DFT results

We ran DFT-LDA on Co2Sn3Pb in Fmm2 and found that its volume per atom is 17.8 Å³/atom.
When L21 InAu2Zr is calculated with DFT (PBEsol), the volume per atom is 19.0 Å³/atom. Experimentally, InAu2Zr (Fm-3m) has a volume of 19.05 Å³/atom (diffraction).
We ran hybrid DFT (HSE06) on AlZnPdRh in P4mm and found that its volume per atom is 13.6 Å³/atom.
When BaH2CdO2Cl2 in P3m1 is calculated with DFT (PBEsol), the volume per atom is 17.5 Å³/atom.
When C11b PdTi2 (+1.5% biaxial strain in the (110) plane) is calculated with DFT-LDA, the volume per atom is 15.4 Å³/atom. Experimentally, unstrained PdTi2 (I4/mmm) has a volume of 16.00 Å³/atom (diffraction).
We ran r2SCAN+rVV10 on WHfS3Se in P3m1 and found that its volume per atom is 20.7 Å³/atom.
When WYO4 in Cmmm (-1% biaxial strain in the (001) plane) is calculated with BEEF-vdW, the volume per atom is 13.2 Å³/atom.
When BaZn2AlGe in Fmm2 is calculated with DFT (r2SCAN), the volume per atom is 22.0 Å³/atom.
When SnCaBa2Te4 in P2/m is calculated with DFT-LDA, the volume per atom is 35.3 Å³/atom.
When ZnBaOTe in P6_3mc is calculated with SCAN+rVV10, the volume per atom is 25.4 Å³/atom.
We ran SevenNet-0 (machine-learned potential) on Rh2Re in Cmcm and found that its volume per atom is 14.4 Å³/atom.
When IrMnBr6 in R-3 is calculated with PET-OMat-S (machine-learned potential), the volume per atom is 26.2 Å³/atom.
We ran DFT (PBEsol) on W3Ru in Pm-3m and found that its volume per atom is 15.2 Å³/atom.
We ran vdW-DF3-opt2 on B2NP in P-4m2 and found that its volume per atom is 8.6 Å³/atom.
When YLa2Al in I-4m2 is calculated with DFT (PBEsol), the volume per atom is 28.0 Å³/atom.
We ran DFT (r2SCAN) on Sn2CdBeSbAs3 in Cm and found that its volume per atom is 26.5 Å³/atom.